DFT results

Crystal & Space group & Method & Result & lab value \\
\hline
CrMo$_{3}$N$_{4}$ & No. 164 & GGA-PBEsol & elastic constant C33 822.1 GPa; elastic constant C44 289.9 GPa; Poisson's ratio (Hill average) 0.234; longitudinal speed of sound in a polycrystal 8.963 km/s; transverse speed of sound in a polycrystal 5.280 km/s; elastic Debye temperature 827.7 K & - \\
lanthanum lutetium oxide & No. 156 & HSEsol & calculated band gap 5.64 eV & LaLuO3 (Pnma): optical gap 5.6 eV (at an unstated temperature, on a single crystal) \\